C21H16O3 in P2_1, No. 4 was studied in r2SCAN+rVV10, where its volume equals 8.8 Å³/atom. Within r2SCAN+rVV10, Tl2NbBr6 in P2_1/c, No. 14 is found to have a volume of 30.8 Å³/atom. ZrTi2GaN in P4/mmm, No. 123 was studied in r²SCAN, where its volume equals 15.0 Å³/atom. Within r²SCAN, Ba12Pt2Au5 in C2/m is found to have a volume of 44.5 Å³/atom. Within r2SCAN+U, Mn2VO4 in Cm is found to have a volume of 11.2 Å³/atom. La2RuAg in Fm-3m, No. 225 was studied in r²SCAN, where its volume equals 24.6 Å³/atom. Within r²SCAN, TbCo9Si2 in I4_1/amd, No. 141 is found to have a volume of 12.2 Å³/atom. Li2ZnGe in P6_3/mmc, No. 194 was studied in r²SCAN, where its volume equals 16.2 Å³/atom. Experimentally, Li2ZnGe (F-43m) has a volume of 14.28 Å³/atom (diffraction). Within r2SCAN+U, RbCuGaF6 in C2, No. 5 is found to have a volume of 16.2 Å³/atom. Within r2SCAN+U+rVV10, Sr2CaBi2Cu2O8 in Ccc2 is found to have a volume of 15.1 Å³/atom. Ce4Rh12Si in Im-3m, No. 229 was studied in r²SCAN, where its volume equals 16.5 Å³/atom. CsZnNpS3 in Cmcm was studied in r2SCAN+rVV10, where its volume equals 28.0 Å³/atom. RbGaHfSe3 in P2_1/m, No. 11 was studied in r2SCAN+rVV10, where its volume equals 27.9 Å³/atom. Within r2SCAN+U, Pb2MnUO6 in C2/m is found to have a volume of 14.7 Å³/atom. Within r²SCAN, Co2VSe4 in Cm, No. 8 is found to have a volume of 17.2 Å³/atom. Sc2MgC in R-3m, No. 166 was studied in r²SCAN, where its volume equals 19.3 Å³/atom.